According to DFT (PBE), Cd3Mn2Te5 (space group R-3m, #166) (+2.25% uniaxial strain along [11-20]) (remark: not the ground state) has a near-Fermi-level density of states (DOS, window half-width ≈ 0.2 eV) of 0.337 states/eV per atom, a spin polarization near the Fermi level of 40.75 % and a highest spin moment of any atom of 4.627 μB.

According to DFT (PBEsol), MnSe (space group R-3m, #166) (-1% biaxial strain in the (11-20) plane) has a volume per atom of 18.3 Å³/atom. Measurements on unstrained MnSe (P63mc) find a volume of 24.70 Å³/atom (diffraction).

At the DFT (PBEsol) level, Ge11Sn (space group P3m1, #156) shows a frequency of the lowest Γ-point optical mode (negative values denote imaginary frequencies) of 34.00 1/cm.

At the HSE06@PBE level, ordered Cd0.5Zn0.5S (space group P3m1, #156) (+3% biaxial strain in the (0001) plane) shows a calculated bandgap of 2.21 eV.

According to rigid-ion Morse (force field), α-quartz GeO2 (space group P3221) has a volume per atom of 16.6 Å³/atom. As measured, GeO2 (P3221) has a volume of 13.54 Å³/atom (298 K, diffraction).

According to PET-OMAD-S+D3(BJ) (machine-learned potential), Cu2InO4Sc (space group C2/m, #12) (+0.75% uniaxial strain along [001]) has a volume per atom of 12.9 Å³/atom.

At the WC level, N2SrV (space group P2_1/c, #14) (remark: doubtful: it includes the strain energy of another functional's geometry) shows an E_form of -1.20 eV per atom.

At the revPBE level, ordered PbS0.5Te0.5 (space group C2/m, #12) (R-3m order) shows a calculated bandgap of 0.52 eV.